Simulation summary

ZrTi3Se8 (P-4m2), +1% biaxial strain in the (100) plane by GFN1-xTB (tight binding) -> mean atomic volume 23 Å³ per atom
hexagonal LaRh3Si2 (P6/mmm) by r2SCAN meta-GGA -> mean atomic volume 17 Å³ per atom
antiperovskite CInLa3 by revPBE -> mean atomic volume 29 Å³ per atom
CdHg2Zn2S5 (Imm2), +1.5% biaxial strain in the (010) plane by PET-MAD-S 1.6 (machine-learned potential) -> mean atomic volume 24 Å³ per atom
tetragonal C2MoZr (P4/mmm) by PET-OMAD-S (machine-learned potential) -> mean atomic volume 11 Å³ per atom
w-BN, -1% biaxial strain in the (10-10) plane by GFN1-xTB (tight binding) -> mean atomic volume 6 Å³ per atom; vs measured: unstrained BN (F-43m): volume 5.91 Å³/atom (diffraction)
monoclinic Cl2Sb2ScTa (P2/m) by PBE+D3(BJ) -> mean atomic volume 23 Å³ per atom
tetragonal GeO4Zr (I-4m2), +3% biaxial strain in the (110) plane by rigid-ion Morse (force field) (remark: doubtful: it relaxed to a cell whose proportions differ from the given one's by over 8%) -> mean atomic volume 13 Å³ per atom; vs measured: unstrained GeO4Zr (I41/a): volume 10.41 Å³/atom (diffraction)
Zn3In2S6 (P3m1), +2.4% biaxial strain in the (0001) plane by PBE+D3 -> mean atomic volume 22 Å³ per atom; vs measured: unstrained Zn3In2S6 (P3m1): volume 22.29 Å³/atom (diffraction)
tetragonal AuGaO2 (P4mm) by rev-vdW-DF2 -> mean atomic volume 13 Å³ per atom
orthorhombic BrCdHgP (Pmm2), +1.5% uniaxial strain along [010] by GGA-PBEsol -> mean atomic volume 29 Å³ per atom
trigonal ordered WS0.5SeTe0.5 (P3m1), P3m1 order with 9% unlike pairs by r2SCAN+D3(BJ) -> mean atomic volume 21 Å³ per atom
orthorhombic AgAuS (Fddd), -2.4% biaxial strain in the (001) plane by GGA-PBEsol -> mean atomic volume 20 Å³ per atom
SnSi4CGe4 (R3m) by GGA-PBE -> mean atomic volume 21 Å³ per atom
trigonal Cd2Sb2Te5 (P-3m1) by PBE+D3(BJ) -> mean atomic volume 29 Å³ per atom
rhombohedral IrRu (R-3m) by GGA-PBEsol -> mean atomic volume 14 Å³ per atom
tetragonal CuMnSb (I-4m2), -3% uniaxial strain along [100] by GGA-PBEsol -> mean atomic volume 18 Å³ per atom
monoclinic Co2Ni2Sn11Zn (P2/m) by GGA-PBE -> mean atomic volume 22 Å³ per atom
rhombohedral Br3Cs2F3In2 (R3m), +3.6% biaxial strain in the (0001) plane by DFT-LDA -> mean atomic volume 27 Å³ per atom
tetragonal HfSSi (P4/nmm), +1% biaxial strain in the (001) plane by MACE-MPA-0 (machine-learned potential) -> mean atomic volume 17 Å³ per atom; vs measured: unstrained HfSSi (P4/nmm): volume 16.52 Å³/atom (diffraction)
orthorhombic ordered In0.4Ga0.6As (Imm2) by r2SCAN meta-GGA -> mean atomic volume 25 Å³ per atom
tetragonal Pt4Ru (I4/mmm) by GGA-PBE -> mean atomic volume 15 Å³ per atom
Cs2AgCrCl6 (P-3m1), -1% uniaxial strain along [11-20] by GGA-PBE -> mean atomic volume 31 Å³ per atom
tetragonal ordered Zr0.75Ti0.25O2 (P-4m2) by rigid-ion Morse (force field) (remark: doubtful) -> mean atomic volume 11 Å³ per atom
SnSi5Ge6 (Pmm2) by SevenNet-0 (machine-learned potential) -> mean atomic volume 23 Å³ per atom
orthorhombic NbSi4Ta2Zr (Pmmm), at 9 GPa by PET-OMat-S (machine-learned potential) -> mean atomic volume 16 Å³ per atom
monoclinic ordered Ge0.25Si0.75 (P2/m), +0.8% biaxial strain in the (001) plane by GFN1-xTB (tight binding) -> mean atomic volume 23 Å³ per atom
K2AgLuCl6 (Fm-3m), at 2 GPa by PBE+D3 -> mean atomic volume 27 Å³ per atom
tetragonal O6RuSnSr2 (P4/mmm), at 8 GPa by PET-OMat-S (machine-learned potential) (remark: not the ground state) -> mean atomic volume 13 Å³ per atom
Ti8CN3 (P2/m), +4.5% uniaxial strain along [010] by GFN1-xTB (tight binding) (remark: doubtful: it relaxed to a cell whose proportions differ from the given one's by over 8%) -> mean atomic volume 13 Å³ per atom
trigonal ordered AlAs0.5Sb0.5 (P3m1) by PBE+D3 -> mean atomic volume 26 Å³ per atom
cubic ordered Mg0.5Cd0.5Ga2O4 (F-43m), +2% uniaxial strain along [110] by GGA-PBEsol -> mean atomic volume 11 Å³ per atom